Computed values

r2SCAN gives B2AsSb in P-4m2 a computed bandgap energy of 0.96 eV.

optB88-vdW predicts that MoGeC2 in R3m (on the lattice of MoSiC2) has a computed bandgap energy of 0.00 eV.

revPBE predicts that trigonal GaInN₂ in P3m1, no. 156 has a computed bandgap energy of 0.16 eV. In the lab, In0.5Ga0.5N (alloy, wurtzite, P63mc) shows a band gap of 1.75 eV (film, 295 K, optical absorption).

HSE06@PBE gives PtS in P42/mmc (-4.5% biaxial strain in the (001) plane) a computed bandgap energy of 1.20 eV. Experiment gives unstrained PtS (P42/mmc) an optical gap of 0.8 eV (300 K, direct).

PBE gives O3-NaRhO₂ ((0001) biaxial strain, ε = +2%) a computed bandgap energy of 1.04 eV. In experiments on unstrained NaRhO2 (R-3m), the band gap is 1.8 eV (298 K, UV-vis diffuse reflectance).

GW (G0W0 from PBE) predicts that rhombohedral MgZnO₂ in R-3m, no. 166 has a computed bandgap energy of 4.54 eV. In experiments on Mg0.5Zn0.5O (alloy), the band gap is 4.5 eV (film, metastable solid solution).

vdW-DF-C09 gives tetragonal Mg₂AgAu in P4/mmm, no. 123 a computed bandgap energy of 0.00 eV.

PBEsol gives ZrW2 in Fd-3m (+1% biaxial strain in the (110) plane, other dimensions held) a computed bandgap energy of 0.00 eV. Experiment gives unstrained ZrW2 (Fd-3m) a band gap of 0 eV (a metal, no gap).

GW (G0W0 from PBE) gives cubic diamond (C) (-0.8% strain applied along the [001] axis) a computed bandgap energy of 5.27 eV. Experiment gives unstrained C (diamond, Fd-3m) a band gap of 5.5 eV.

LDA gives cubic NiRu₂Al in F-43m, no. 216 a computed bandgap energy of 0.00 eV.

WC predicts that tetragonal HfNbN in P4/nmm, no. 129 has a computed bandgap energy of 0.00 eV.

GLLB-SC predicts that hexagonal AgInO₂ in P6₃/mmc, no. 194 (cell parameters taken from AgGaO₂) has a computed bandgap energy of 1.46 eV. In the lab, unstrained AgInO2 (α, delafossite, R-3m) shows a band gap of 1.9 eV.

PBEsol gives half-Heusler LiZnN (pressure: 5 GPa) a computed bandgap energy of 0.87 eV. Experimentally, LiZnN (F-43m) at ambient pressure has a band gap of 1.98 eV (photoacoustic spectroscopy).

HSE06 predicts that rocksalt SrO has a computed bandgap energy of 4.91 eV. As measured, it has a band gap of 6.0 eV.

HSE06 predicts that B1 CaSe ([001] axis strained by +3%, remaining dimensions unchanged) has a computed bandgap energy of 3.02 eV. When unstrained CaSe (NaCl structure, Fm-3m) is measured, the band gap is 3.85 eV (2 K, indirect, X-Gamma).

PBEsol predicts that β-SiC ((001) biaxial strain, ε = -0.5%) has a computed bandgap energy of 1.19 eV. In the lab, unstrained SiC (3C, F-43m) shows a band gap of 2.2 eV (bulk).

PBEsol gives GaAlAs2 in P3m1 (at 2 GPa) a computed bandgap energy of 0.84 eV.

PBEsol predicts that cubic Li₂S (pressure: 3 GPa) has a computed bandgap energy of 3.15 eV.

GW (G0W0 from PBEsol) predicts that cubic SrF2 in Fm-3m has a computed bandgap energy of 10.24 eV.

RPBE predicts that rhombohedral ScGaN₂ in R-3m, no. 166 has a computed bandgap energy of 1.50 eV.

PBEsol gives rocksalt ScS in Fm-3m, no. 225 (+1.6% strain applied along the [001] axis) a computed bandgap energy of 0.00 eV. Experiment gives unstrained ScS (Fm-3m) a band gap of 0 eV (metallic, no gap).

HSE06@PBE gives SiSe2 in P41212 a computed bandgap energy of 2.27 eV. In experiments on SiSe2 (phase not stated), the band gap is 2.4 eV.

HSE06@PBE predicts that zincblende ZnSe in F-43m, no. 216 ((001) biaxial strain, ε = -1.6%) has a computed bandgap energy of 2.40 eV. In the lab, unstrained ZnSe (F-43m) shows a band gap of 2.69 eV (direct).

HSE06@PBE predicts that wurtzite ZnO in P63mc has a computed bandgap energy of 2.57 eV. Experiment gives it a band gap of 3.2 eV (bulk).

PBE+SOC predicts that trigonal TiNb₂ in P-3m1, no. 164 (cell parameters taken from TiW₂) has a computed bandgap energy of 0.00 eV.

HSE06@PBE predicts that vacancy-ordered double perovskite Cs₂SnCl₆ in Fm-3m, no. 225 has a computed bandgap energy of 4.04 eV. Experiment gives Cs2SnCl6 (Fm-3m) an optical gap of 4.4 eV (cubic vacancy-ordered perovskite, powder, optical absorption).

HSE03 gives wurtzite BeO in P63mc (at 20 GPa) a computed bandgap energy of 10.16 eV. As measured, BeO (P63mc) at ambient pressure has a band gap of 10.5 eV.

PBE predicts that W in Im-3m (+1% biaxial strain in the (111) plane) has a computed bandgap energy of 0.00 eV. Measurements on unstrained W (Im-3m) find a band gap of 0 eV (a metal, no gap).

LDA predicts that ZnTe in F-43m has a computed bandgap energy of 1.09 eV. In the lab, it shows a band gap of 2.25 eV (sphalerite, at Γ).

r2SCAN predicts that HfW3Al2C2 in P3m1 has a computed bandgap energy of 0.00 eV.

PBE gives cubic NbIn in Pm-3m, no. 221 a computed bandgap energy of 0.00 eV.

PBEsol predicts that layered LiCoO₂ (pressure: 5 GPa) (remark: doubtful) has a computed bandgap energy of 1.02 eV.